Simulation summary

Ta3N5 [Cmcm], (001) surface, 15.4 Å film by PBEsol → surface energy 1.91 J/m²
orthorhombic TaNaO₃ [Pnma, No. 62] by SevenNet-0 (machine-learned potential) → formation energy -2.69 eV per atom [experimental value: formation enthalpy -1378 kJ/mol, or -2.856 eV/atom (orthorhombic perovskite, powder, 298 K, oxide melt solution calorimetry with thermochemical cycle)]
SiGe [Cm, No. 8], neutral missing Ge atom (v(Ge)) (site 1 of 5), supercell size: 30 atoms, chemical potential limit: Ge-rich by LDA (remark: doubtful: it includes the strain energy of another functional's geometry) → formation energy 3.36 eV
β-MoSi2 [P6222], (0001) surface, 8.8 Å film by rev-vdW-DF2 (remark: doubtful: it includes the strain energy of another functional's geometry) → surface energy 2.34 J/m²
Mn2Al5 [P4/mbm], (100) surface, 8.8 Å film by PBEsol (remark: doubtful: it includes the strain energy of another functional's geometry) → surface energy 1.78 J/m²
magnesium cadmium chloride (MgCdCl₄) [C2/m, No. 12], 2D sheet, number of layers: 1 by PBE+D3(BJ) → ionization potential 7.91 eV
CuZn [R-3m] by PBEsol → density of states within about 0.4 eV of the Fermi level 0.273 states/eV per atom
(001) Co₂GeSi surface [P2₁, No. 4], 13.5-Å-thick slab by PBE → work function 4.51 eV